Computed values

Q: What does DFT-r2SCAN give for BiSb₃Te₆ (space group C2/c, #15) (remark: doubtful: it includes the strain energy of another functional's geometry)?
A: The formation enthalpy is 0.02 eV per atom.

Task: estimate the PET-OMat-S+D3(BJ) (machine-learned potential) result for Ca₂PI (space group P3m1, #156).
Answer: single-crystal elastic constant C11 59.66 GPa, single-crystal elastic constant C12 19.95 GPa, single-crystal elastic constant C13 21.44 GPa, single-crystal elastic constant C33 71.65 GPa and single-crystal elastic constant C44 -7.02 GPa

Q: What does vdW-DF2 give for Y₄ScP₅ (space group I4/m, #87) (remark: doubtful: it includes the strain energy of another functional's geometry)?
A: The formation enthalpy is -1.67 eV per atom.

Task: estimate the DFT-PBEsol result for MgCdS₂ (space group P3m1, #156).
Answer: conduction-band effective mass 0.19 mₑ

Q: What does r2SCAN+D4 give for C₈H₂₆Al₂N₄ (space group P1̄, #2) (under 4.5 GPa) (remark: doubtful)?
A: The directionally averaged hole effective mass (harmonic mean) is 3.313 mₑ.

Q: What does MACE-MPA-0 (machine-learned potential) give for NbAg2 (space group Immm)?
A: The bulk modulus K is 129 GPa.

Q: What does MACE-MPA-0 (machine-learned potential) give for AgAlS2 (space group Pna21)?
A: The formation enthalpy is -0.77 eV per atom.

Task: estimate the DFT-PBEsol result for Sr2CaB2Se6 (space group C2/m).
Answer: volume 25.3 Å³/atom

Q: What does AM05 give for Sr₂MgTe₃ (space group P3̄m1, #164) (P3̄m1 atomic arrangement with 17% mixed pairs)?
A: The computed energy gap is 1.30 eV.

Experiment gives InN (F-43m) a highest zone-centre phonon of 457 cm⁻¹ (film, Raman scattering).
Task: estimate the WC result for B1 InN (-0.8% isotropic strain within the (001) plane) (remark: without LO-TO splitting).
Answer: highest phonon wavenumber at q = 0 (without LO–TO splitting) 317 cm⁻¹

Task: estimate the r2SCAN+D3(BJ) result for C₂₈H₂₀N₂O₄ (space group C2/c, #15) (under 1.5 GPa) (remark: without LO-TO splitting).
Answer: highest phonon wavenumber at q = 0 (without LO–TO splitting) 3278 cm⁻¹

Q: What does DFT-HSE06 give for RuFeP4 (space group P2/m) (+1% biaxial strain in the (001) plane)?
A: The cell parameter a is 5.038 Å, the cell length b is 2.810 Å, the c-axis length is 5.738 Å, the crystallographic density D_x is 5.740 g/cm³, the average nearest-neighbor distance is 2.254 Å and the shortest Fe–neighbor distance in the first coordination shell is 2.255 Å.

Task: estimate the DFT-PBEsol result for Fe₃CoPdNi (space group P3m1, #156).
Answer: arithmetic mean of the Voigt and Reuss shear moduli 73.06 GPa, modulus of elasticity (Hill average) 196.0 GPa, single-crystal elastic constant C11 352.2 GPa, single-crystal elastic constant C12 149.7 GPa, single-crystal elastic constant C13 119.1 GPa and single-crystal elastic constant C33 372.0 GPa

Task: estimate the DFT (LDA) result for TiVCrN₃ (space group P3m1, #156).
Answer: DOS near E_F (about ±0.2 eV) 0.691 states/eV per atom, degree of spin polarisation around E_F 14.63 % and largest atomic spin magnetic moment 1.660 Bohr magnetons

Q: What does vdW-DF-C09 give for Y2Ni2Ga3 (space group C2/m)?
A: The DOS near E_F (about ±0.2 eV) is 0.714 states/eV per atom.

Task: estimate the DFT-PBEsol result for ScSiO (space group R3̄m, #166) (using the YSiO cell parameters).
Answer: strong-absorption edge at α = 10 × 10⁴ cm⁻¹ 1.232 eV, optical reflectivity at a wavelength of 589 nm 40.60 %, index of refraction at 589 nm 4.075, optical constant k at λ = 589 nm 1.298, index of refraction at 193 nm 1.479 and optical constant k at λ = 193 nm 2.154

Q: What does DFT-HSE06 give for Mg3Pb4S3Se4 (space group R3m)?
A: The computed minimum direct energy gap is 1.386 eV.

Q: What does DFT-PBEsol give for TlRuCrO₆ (space group P312, #149) (remark: doubtful)?
A: The formation enthalpy is -1.22 eV per atom.

Q: What does PET-OMAD-S (machine-learned potential) give for Be₈CoIrAl₂ (space group P4̄m2, #115)?
A: The volume is 9.1 Å³/atom.

Q: What does r2SCAN+rVV10 give for Mo₂NbSe₂Te₄ (space group P3m1, #156)?
A: The DOS near E_F (about ±0.2 eV) is 0.494 states/eV per atom.

Q: What does DFT (LDA) give for InGaSSe (space group Pmn2₁, #31) (-2% isotropic strain within the (001) plane) (remark: doubtful: it relaxed to a cell whose proportions differ from the given one's by over 8%)?
A: The volume is 21.4 Å³/atom.

Q: What does DFT-PBEsol give for LiZrIrSn (space group P4₂/mmc, #131)?
A: The DOS near E_F (about ±0.4 eV) is 0.423 states/eV per atom and the energy difference ΔE with respect to the F4̄3m ordered configuration is 284.8 meV/atom.

Q: What does DFT-PBEsol give for Cu₂MgSiSSe₃ (space group Cm, #8)?
A: The lowest q = 0 optical phonon frequency ν_opt (minus sign if imaginary) is 56.66 cm⁻¹, the strong-absorption edge at α = 10 × 10⁴ cm⁻¹ is 2.139 eV, the optical reflectivity at a wavelength of 589 nm is 30.47 %, the index of refraction at 589 nm is 3.405, the optical constant k at λ = 589 nm is 0.431 and the index of refraction at 193 nm is 2.308.

Task: estimate the DFT-PBEsol result for Ga5Al3Sb8 (space group Amm2).
Answer: formation enthalpy -0.12 eV per atom

Task: estimate the DFT-r2SCAN result for K3ScF6 (space group I4/m).
Answer: computed minimum direct energy gap 7.546 eV

Task: estimate the DFT-r2SCAN result for TbYIn₂Al₄ (space group P4/mmm, #123).
Answer: DOS near E_F (about ±0.2 eV) 0.421 states/eV per atom, degree of spin polarisation around E_F -20.42 %, arithmetic mean of the Voigt and Reuss shear moduli 58.39 GPa, modulus of elasticity (Hill average) 137.9 GPa, single-crystal elastic constant C11 149.4 GPa and single-crystal elastic constant C12 39.20 GPa

Task: estimate the PBEsol+SOC result for Ir₂NiSn (space group P4/mmm, #123).
Answer: DOS near E_F (about ±0.2 eV) 0.876 states/eV per atom

Q: What does DFT-PBEsol give for Mg₃MnO₄ (space group Cmmm, #65) (using the Mg₃CuO₄ cell parameters)?
A: The net magnetic moment μ is 0.62 μB per atom.

Q: What does MS0 give for N (space group Immm) (at 6 GPa) (remark: doubtful)?
A: The directionally averaged hole effective mass (harmonic mean) is 3.034 mₑ.

Task: estimate the PBEsol0 result for Cd₂Al₃GaTe₈ (space group C2, #5) (using the Mg₂Al₃GaTe₈ cell parameters).
Answer: computed energy gap 3.00 eV

Q: What does SevenNet-0 (machine-learned potential) give for SnSi₂O₆ (space group C222, #21) (C222 atomic arrangement with 67% mixed pairs)?
A: The volume is 16.6 Å³/atom.

Q: What does rVV10 give for SbCl₃ (space group P3̄1m, #162)?
A: The computed energy gap is 2.33 eV.